With PBEsol, we obtain for NaLiGa2Se4 (No. 82) an elastic Debye temperature of 192.9 K.

With LDA, we obtain for B1 zinc monoxide a volume of 9.3 Å³ per atom. In experiments on ZnO (P63mc), the volume is 11.90 Å³/atom (293 K, diffraction).